PBEsol gives Cs2CdS2O6 in R-3m, #166 (using the Cs2CdSe2O6 cell parameters) an average nearest-neighbor distance ⟨dNN⟩ of 1.925 Å and an average distance from the S site to its 3 nearest neighbors of 1.555 Å.

GFN1-xTB (tight binding) gives 3C-carborundum (uniaxial strain ∥ [110]: -0.75%) a harmonic mean of the directional hole effective masses of 0.726 mₑ, a ΔE vs. the undeformed cell of 0.695 meV/atom and a longitudinal stress in uniaxial tension (+) or compression (−) of -2.663 GPa. Measurements on unstrained SiC (3C, F-43m) find a hole mass of 0.45 m_e.

PBE gives SnSiO4 in Pmma an electron band mass of 0.49 mₑ.

MACE-MPA-0 (machine-learned potential) predicts that La2TaNbO8 in C2 (remark: without LO-TO splitting) has an ω_max(Γ) of 764 1/cm.

HSE06 gives Mo3VS7Se in P3m1, #156 a largest on-site spin moment of 1.172 μ_B.

PBEsol predicts that FeSi-type RhSn (uniaxial strain ∥ [110]: -1%) has a ΔE vs. the undeformed cell of 0.754 meV/atom and a longitudinal stress in uniaxial tension (+) or compression (−) of -1.363 GPa.

PBE0@PBE gives W3SO12 in P4mm, #99 (P = 4 GPa) a theoretical lowest direct bandgap of 3.078 eV.

LDA gives Hf2SiGe in Pmmm (on the lattice of Ti2SiGe) an average DOS within approximately ±0.2 eV of the Fermi level of 0.328 states/eV per atom.

PBE predicts that hafnium titanate in I-4m2, #119 (P = 5 GPa) has an average volume per atom of 13 Å^3/atom.

SevenNet-0 (machine-learned potential) gives Mo6PtAl in Pm-3, #200 a lowest zone-center optical phonon frequency (negative if imaginary) of 110.3 1/cm.

PET-OMat-S (machine-learned potential) predicts that Pt2GeSi in Pmma, #51 has a lowest zone-center optical phonon frequency (negative if imaginary) of 39.72 1/cm.

HSE06 predicts that GeSc2SeTe3 in Imm2, #44 (under biaxial strain of +4.5% in the (100) plane, other dimensions fixed) has a theoretical lowest direct bandgap of 1.363 eV.

LDA predicts that ZrWSn2Se4S4 in C2/m (+0.75% biaxial strain in the (100) plane) (remark: doubtful: the average over energy may be far from the value at the Fermi level itself, and can even change the other way) has an average DOS within approximately ±0.4 eV of the Fermi level of 0.432 states/eV per atom.

PBEsol gives triiron silicide in Pm-3m, #221 an average volume per atom of 11 Å^3/atom. Experiment gives Fe3Si (Fm-3m) a volume of 11.24 Å³/atom (diffraction).

LDA gives MnPt3 in Pm-3m, #221 (using the MnCo3 cell parameters) a theoretical energy band gap of 0.0 eV.

r2SCAN predicts that forsterite (dimagnesium silicate) (uniaxial strain ∥ [100]: +0.75%) has an a-axis lattice constant of 10.24 Å, a b-axis length of 5.950 Å, a c-axis length of 4.742 Å, a crystal density of 3.235 g/cc, an average nearest-neighbor distance ⟨dNN⟩ of 1.756 Å and a minimum distance from Mg to its nearest neighbors of 2.053 Å. When Mg2SiO4 (Pnma) is measured, a = 10.201, b = 5.984, c = 4.755 Å (diffraction, on the paper's own axes). When unstrained Mg2SiO4 (olivine, Pnma) is measured, the density is 3.27 g/cm³.